DFT results

Task: estimate the MACE-MPA-0+D3(BJ) (machine-learned potential) result for Li3SSe3Ta (R3m).
Answer: bulk modulus 13 GPa

Q: What does PET-OMAD-S (machine-learned potential) give for AlSr3 (P4/mmm)?
A: The bulk modulus is 17 GPa.

Q: What does PBEsol give for C5Ti6 (C2/m)?
A: The bulk modulus is 219 GPa.

Q: What does PET-OMat-S (machine-learned potential) give for Mg2Pd3Sn (P-3m1)?
A: The bulk modulus is 102 GPa.

Q: What does PBEsol give for CaCuP (P63/mmc)?
A: The bulk modulus is 81 GPa.

Task: estimate the PET-OMat-S (machine-learned potential) result for C3GePb3Sn (Cm).
Answer: bulk modulus 70 GPa

Q: What does PET-OMat-S (machine-learned potential) give for ordered HgS0.2Se0.8 (R3m)?
A: The bulk modulus is 42 GPa.

Task: estimate the SevenNet-l3i5 (machine-learned potential) result for GeIrPt (P-62m).
Answer: bulk modulus 214 GPa

Q: What does HSE06 give for AgAuCuPd (P4mm)?
A: The bulk modulus is 130 GPa.

Q: What does rVV10 give for BeHg3S4 (I-42m)?
A: The bulk modulus is 61 GPa.

Q: What does PET-OMAD-S (machine-learned potential) give for AgInSn (Ima2)?
A: The bulk modulus is 64 GPa.

Q: What does PBEsol give for CoIr2Si6 (P-3m1)?
A: The bulk modulus is 190 GPa.

Task: estimate the PET-OMAD-S (machine-learned potential) result for ZnO (F-43m).
Answer: bulk modulus 143 GPa
Measurements on ZnO (zincite, P63mc) find a bulk modulus of 138.9 GPa (polycrystal, 298 K, isothermal, 99% dense, ultrasonic interferometry).

Q: What does PBEsol give for Ag3NbSe4 (P-43m)?
A: The bulk modulus is 26 GPa.

Q: What does PET-MAD-S 1.6 (machine-learned potential) give for IrSbSe (Pmn21)?
A: The bulk modulus is 123 GPa.

Q: What does rVV10 give for Br2ClTi (P1)?
A: The bulk modulus is 22 GPa.

Task: estimate the HSE06 result for CaCu2O4Si (I-42m) (remark: doubtful: it relaxed to a cell whose proportions differ from the given one's by over 8%).
Answer: bulk modulus 103 GPa

Q: What does rVV10 give for BiSbSe3 (P2/m)?
A: The bulk modulus is 39 GPa.

Task: estimate the PBEsol result for Hg2Mg2S3Te (Cmmm).
Answer: bulk modulus 72 GPa

Task: estimate the PBEsol result for ordered SrS0.8Se0.2 (C2/m).
Answer: bulk modulus 51 GPa

Q: What does EAM (force field) give for AgAu3Pd4 (R-3m)?
A: The bulk modulus is 172 GPa.

Q: What does PBEsol give for InN4ScY2 (Cmmm)?
A: The bulk modulus is 177 GPa.

Q: What does r2SCAN give for Mg4RhNi (I422)?
A: The bulk modulus is 69 GPa.

Q: What does PBEsol give for In8N5P3 (P3m1)?
A: The bulk modulus is 96 GPa.

Q: What does PET-MAD-S 1.6 (machine-learned potential) give for RhTa (Cmcm)?
A: The bulk modulus is 226 GPa.

Q: What does PET-MAD-S 1.6 (machine-learned potential) give for BaSrSeTe (R3m)?
A: The bulk modulus is 37 GPa.

Q: What does PET-OMat-S (machine-learned potential) give for MoNTi (P31m)?
A: The bulk modulus is 245 GPa.

Q: What does HSE06 give for SiTiZn2 (P4/mmm)?
A: The bulk modulus is 124 GPa.

Task: estimate the PBEsol result for Cd3HgTe6Zn2 (P3m1).
Answer: bulk modulus 44 GPa

Q: What does HISS give for molybdenum diphosphide (C2/m)?
A: The bulk modulus is 214 GPa.
Experimentally, MoP2 (Cmc21) has a bulk modulus of 238 GPa (equation-of-state fit to compression data).

Task: estimate the MACE-MPA-0 (machine-learned potential) result for AlGa2Li3O6 (C2/m).
Answer: bulk modulus 138 GPa

Q: What does PET-MAD-S 1.6 (machine-learned potential) give for MgSe3Te2Zn4 (R3m)?
A: The bulk modulus is 51 GPa.